We ran r²SCAN on lithium lanthanum sulfide (LiLaS2) (#166) and found that its net magnetic moment is 0.0 μB per atom.

When lithium nickel tin oxide (Li8Ni15Sn4O27) (#1) is calculated with r²SCAN+U (remark: the magnetic order is undecided), the net magnetic moment is 0.0 μB per atom.

When Si2BrF7 (#8) is calculated with HSE06, the calculated band gap is 6.7 eV.

When ordered K0.3Li0.7BeP (#6) is calculated with r²SCAN+rVV10, the volume is 17 Å³ per atom.

We ran HSE06 on barium copper mercury oxide (Ba2CuHgO4) (#123) and found that its net magnetic moment is 0.0 μB per atom.

When hcp Co is calculated with r²SCAN, the largest atomic moment is 1.89 μB, the magnetisation is 1.92 T, the size of the spin polarisation at Fermi level is 68 % and the lead of parallel spins over the best other order is 141 meV per magnetic atom. Experimentally, it has an ordered moment of 1.72 μB (for Co, 0 K, neutron diffraction) and a saturation magnetisation of 1.76 T (hcp).

We ran r²SCAN+U+rVV10 on Ni2MnCl6 (Pnnm) and found that its volume is 20 Å³ per atom.

When HgAsP (#146) is calculated with HSE06, the calculated least direct gap is 1.52 eV and the calculated band gap with spin-orbit coupling is 1.09 eV.

We ran r²SCAN on LiNi2SbO6 (R3) (remark: the magnetic order is undecided) and found that its largest atomic moment is 1.53 μB and its lead of parallel spins over the best other order is 0.0 meV per magnetic atom.

When ordered Cs0.5Rb0.5FeTe2 (#8) is calculated with r²SCAN+rVV10, the net magnetic moment is 0.0 μB per atom.

We ran r²SCAN on chromium niobium tungsten oxide (Cr2NbWO8) (#8) and found that its volume is 12 Å³ per atom.

When sodium chromium sulfide (NaCr2S4) (#12) is calculated with PBE, the formation energy is -0.8 eV per atom.

When ScHf2NbCu2 intermetallic (#123) is calculated with r²SCAN, the volume is 18 Å³ per atom.

When Gd2MgAu3 (P-3m1) is calculated with PBE, the formation energy is -0.8 eV per atom.

When Mn3Fe5Co8 intermetallic (#221) is calculated with r²SCAN, the net magnetic moment is 2.3 μB per atom.

We ran PBE0 on KCaF3 (Pm-3m) and found that its volume is 18 Å³ per atom.

We ran r²SCAN on Mn3Fe3BAs2 (P-62m) and found that its largest atomic moment is 3.07 μB, its magnetisation is 1.63 T, its size of the spin polarisation at Fermi level is 1 % and its lead of parallel spins over the best other order is 29 meV per magnetic atom.

When nickel bismuth sulfide (Ni3Bi2S2) (#12) is calculated with r²SCAN+rVV10, the formation energy is -0.3 eV per atom.

When BaTcSbF (#129) is calculated with r²SCAN, the density is 6.74 g/cm³, the energy above competing phases is 126 meV/atom, the cohesive energy is 4.72 eV/atom and the states at Fermi level is 0.31 per eV per atom.

We ran r²SCAN on LiMnTe2 (P3121) and found that its density is 5.53 g/cm³, its energy above competing phases is 72 meV/atom, its cohesive energy is 3.01 eV/atom and its states at Fermi level is 0.33 per eV per atom.

When PrSI (#14) is calculated with PBE (remark: 4f moments left out), the net magnetic moment is 0.0 μB per atom.

We ran r²SCAN+U on lanthanum cobalt oxide (LaCoO3) (#160) and found that its volume is 14 Å³ per atom. In experiments on LaCoO3 (Pm-3m), the volume is 11.15 Å³/atom (diffraction).

We ran r²SCAN+U on lead nickel cobalt oxide (PbNiCo3O8) (#12) and found that its largest atomic moment is 1.62 μB, its magnetisation is 0.00 T and its lead of parallel spins over the best other order is -22 meV per magnetic atom.

We ran r²SCAN on calcium plutonium oxide (CaPu2O6) (#15) and found that its density is 9.08 g/cm³, its energy above competing phases is -20 meV/atom and its cohesive energy is 6.05 eV/atom.